Simulation summary

* orthorhombic AgSbS2 (Pnma): GGA-PBEsol volume per atom 22.6 Å³ per atom [expt.: AgSbS2 (C2/c): volume 23.17 Å³/atom (diffraction)]